When L12 PdFe₃ is calculated with PBE, the density of states within about 0.4 eV of the Fermi energy is 1.099 states/eV per atom, the spin polarisation in the vicinity of the Fermi level is -63.50 % and the highest spin moment of any atom is 2.718 μB. We ran PBEsol on rhombohedral ordered Hf₀.₂Ti₀.₈N (R3̄m, No. 166) and found that its E_form is -1.89 eV per atom. When a C dopant on a N site in gamma-Ge₃N₄ (Fd3̄m, No. 227) (1 in 16) is calculated with TPSS (remark: doubtful: it includes the strain energy of another functional's geometry), the energy of substitution is 2.86 eV. When cubic NbHf₃N₄ (Pm3̄m, No. 221) is calculated with r2SCAN, the density of states within about 0.4 eV of the Fermi energy is 0.392 states/eV per atom. We ran HSEsol on a 2D sheet of monoclinic ordered WS₁.₅Se₀.₅ (P2₁/m, No. 11) (1 layer) and found that its calculated lowest direct band-gap energy E_dir is 2.435 eV. We ran MACE-MPA-0 (machine-learned potential) on Zr3GeSi2N8 (Pm) and found that its cell volume per atom is 14.0 Å³/atom. When a neutral Mg vacancy in MgGa2GeN4 (I-4) (40-atom cell) is calculated with PBEsol, the average outward breathing displacement of the defect's nearest neighbours is 0.091 angstrom and the maximum host-atom displacement Δr_max is 0.093 angstrom. We ran MACE-MPA-0+D3(BJ) (machine-learned potential) on tetragonal ZrO₂ (P4₂/nmc, No. 137) and found that its cell volume per atom is 11.5 Å³/atom. When it is measured, the volume is 11.16 Å³/atom (diffraction). When substitutional Si in diamond (C) (1 in 54) is calculated with PBE, the energy of substitution is 4.26 eV. We ran HSE06@PBE on tetragonal ZrHfSiGeO₈ (I4̄m2, No. 119) and found that its calculated E_g is 6.85 eV. When Ti2ZnSi (Pmmm) is calculated with PBEsol, the unit-cell parameter a is 2.746 angstrom, the lattice parameter b is 3.840 angstrom, the lattice constant c is 5.457 angstrom, the theoretical density is 5.458 g/cm3, the mean distance to the closest neighbouring atom is 2.706 angstrom and the shortest interatomic distance d_min is 2.690 angstrom. When NbMoS2Se2 (P3m1) is calculated with GFN1-xTB (tight binding) (remark: doubtful: the average over energy may be far from the value at the Fermi level itself, and can even change the other way), the density of states within about 0.4 eV of the Fermi energy is 0.526 states/eV per atom. We ran r2SCAN on a neutral vacant Ru site in orthorhombic RuC₂ (Pmmn, No. 59) (24-atom cell) and found that its maximum host-atom displacement Δr_max is 0.294 angstrom. When a (010)-oriented orthorhombic InS surface (Pnnm, No. 58) (21.4 Å film) is calculated with PBE, the electron work function is 4.44 eV. We ran PBEsol on cubic Pd₃Co (Pm3̄m, No. 221) and found that its cell volume per atom is 13.7 Å³/atom. When the (100) surface of HfO2 (P42/nmc) (7.2 Å film) is calculated with LDA, the EA is 2.80 eV. When HfO2 (phase not stated) is measured, the electron affinity is 2.5 eV.